First-principles data

SG4 run on Nb (Im-3m), +1% biaxial strain in the (001) plane finished: volume = 17.6 Å³ per atom [experimental value: unstrained Nb (Im-3m): volume 18.56 Å³/atom (diffraction)]